First-principles data

[DFT (PBEsol)] MgAu2In (Fm-3m): lowest optical phonon frequency at Γ (imaginary shown as negative) = 67.94 cm⁻¹
[SevenNet-0 (machine-learned potential)] pyrite-type PtP2: volume per atom = 15.9 Å³ per atom; vs experiment: volume = 15.40 Å³/atom (diffraction)
[hybrid DFT (HSE06)] Ti2CrZn (P4/mmm): theoretical electronic band gap = 0.00 eV
[DFT (r2SCAN)] Nb2TiGeC4 (P3m1), on the lattice of Nb2TiSiC4: K0 = 212 GPa